HSE06+D3 predicts that Al1 Br1 S1 (C2/m) has a computed Eg^dir of 4.404 eV. SCAN predicts that Ca1 Ge3 Mg4 (P4/mmm) has a DOS near EF (about ±0.2 eV) of 0.169 states/eV per atom. SCAN gives marcasite-type ruthenium dinitride (+1.5% uniaxial strain along [001]) a computed Eg of 0.00 eV. AM05 gives Cd2ZnTe3 (P3m1) a cell volume per atom of 32.5 Å3/atom. evGW0@PBEsol gives AlVO4 (aluminium vanadate) (F-43m) a computed Eg^dir of 7.628 eV. DFT-PBEsol gives In1 N2 Sc1 (R-3m) (+0.8% biaxial strain in the (0001) plane) a strain energy of 2.005 meV/atom and a ⟨σ∥⟩ (tension positive) of 3.420 GPa. vdW-DF2 predicts that Cl6 Hg1 K2 Pb1 (R3) has an E_form of -1.53 eV per atom. DFT-PBEsol predicts that MgCuO2 (Cmme) (+3% uniaxial strain along [010]) (remark: without LO-TO splitting) has a highest Γ-point phonon frequency of 519 1/cm. DFT-HSE06 gives Ag1 S1 Sc1 Se1 (R-3m) (remark: doubtful) an average electron effective mass of 0.82 m₀. DFT-HSE06 gives Ba2SrCl6 (P-62m) (+3% shear strain between [1-100] and [0001]) a computed Eg^dir of 5.588 eV. DFT-PBEsol predicts that Al1 In5 Ir4 Ni2 (I4/mmm) has a c33 of 192.4 GPa, a c44 of 85.76 GPa, a polycrystalline Poisson's ratio ν (Hill average) of 0.359, an aggregate compressional wave velocity VP of 4.385 km s⁻¹, a transverse elastic wave velocity in the polycrystal of 2.057 km s⁻¹ and a Debye temperature derived from elastic moduli of 276.4 K. M06-SX predicts that Br6 Cd1 Li2 Sn1 (R3) (-0.75% biaxial strain in the (10-10) plane) has a computed Eg^dir of 3.800 eV. DFT-PBEsol predicts that Ga2 Pb1 Te4 (Cccm) has a harmonic average of the effective mass of holes over crystal directions of 0.405 m₀, a modulus of rigidity (Hill average) of 16.58 GPa, a VRH Young's modulus of 42.16 GPa, a polycrystalline Poisson's ratio ν (Hill average) of 0.272 and an aggregate compressional wave velocity VP of 2.833 km s⁻¹. Stillinger-Weber (force field) gives ZnHgSeTe (P3m1) (+1.5% biaxial strain in the (001) plane) a strain energy of 3.114 meV/atom and a ⟨σ∥⟩ (tension positive) of 1.196 GPa. DFT (LDA) gives Mg5 Sr1 (P6/mmm) an E_form of -0.07 eV per atom. DFT-HSE06 predicts that Na2 O4 Pd3 (Immm) (-2% uniaxial strain along [001]) has a computed Eg^dir of 1.982 eV, a strain energy of 1.727 meV/atom and a uniaxial tensile stress (negative in compression) of -2.324 GPa. DFT-PBEsol gives Bi2O2Se (bismuth oxyselenide) (I4/mmm) (+3% biaxial strain in the (100) plane) a strain energy of 14.07 meV/atom and a ⟨σ∥⟩ (tension positive) of 3.992 GPa. DFT-HSE06 predicts that Mo1 Pt1 S2 Te2 (P3m1) has a magnetic moment per atom of 0.40 Bohr magnetons per atom. When FeS (P-62c) is measured, the volume is 15.08 Å³/atom (294 K, diffraction). DFT-r2SCAN gives FeS (ferrous sulfide) (P63/mmc) a cell volume per atom of 12.2 Å3/atom. HISS gives Pt8NiAu (P4/m) (remark: doubtful) a cell volume per atom of 15.1 Å3/atom. SevenNet-0 (machine-learned potential) gives ZnPd2In (P4/mmm) (remark: without LO-TO splitting) a highest Γ-point phonon frequency of 173 1/cm. r2SCAN+D3(BJ) gives In4 S1 Se2 Te1 (Pm) a lowest zone-centre optic mode frequency (negative when imaginary) of 39.17 1/cm. MACE-MPA-0 (machine-learned potential) gives Mn1 Mo1 Ta8 (P-1) (at 7.5 GPa) a lowest zone-centre optic mode frequency (negative when imaginary) of 105.0 1/cm. PET-MAD-S 1.6 (machine-learned potential) predicts that Cu3 Nb1 S3 Se1 (R3m) has an E_form of -0.71 eV per atom. WC gives L12 VCo3 a lowest zone-centre optic mode frequency (negative when imaginary) of 204.4 1/cm. DFT-r2SCAN gives H5 K1 Rb4 (R-3m) (-3% biaxial strain in the (0001) plane, other dimensions held) a strain energy of 4.609 meV/atom and a ⟨σ∥⟩ (tension positive) of -1.000 GPa. DFT-PBEsol predicts that CdCN2 (cadmium cyanamide) (R-3m) (+1.6% biaxial strain in the (11-20) plane) has a computed Eg of 2.14 eV. LC-ωPBE predicts that Ba2 Fe1 Lu1 O6 (Fm-3m) (remark: not the ground state) has a polycrystalline Poisson's ratio ν (Hill average) of 0.247, an aggregate compressional wave velocity VP of 6.248 km s⁻¹, a transverse elastic wave velocity in the polycrystal of 3.619 km s⁻¹ and a Debye temperature derived from elastic moduli of 506.4 K. DFT-PBEsol gives CsRb2Au3As2 (R-3m) (remark: doubtful) a mean high-frequency relative permittivity of 8.480 and a directionally averaged long-wavelength refractive index of 2.912. DFT-r2SCAN gives Al4 Cu1 Ni1 Rh6 (I4/mmm) (-1.5% biaxial strain in the (100) plane) (remark: without LO-TO splitting) a highest Γ-point phonon frequency of 388 1/cm. DFT (LDA) predicts that Ca1 Ge2 Mn1 Ni1 (I-4m2) has a DOS near EF (about ±0.2 eV) of 0.645 states/eV per atom and an electron spin polarization in an energy window around EF of -29.39 %. Experiment gives MgSO4 (Cmcm) a refractive index of 1.56 (orthorhombic, at 589 nm, single value). HSE06+BSE gives alpha-magnesium sulphate a binding energy of the lowest Q = 0 exciton of 1.405 eV and an index of refraction n at a wavelength of 589 nm accounting for electron-hole attraction of 1.666.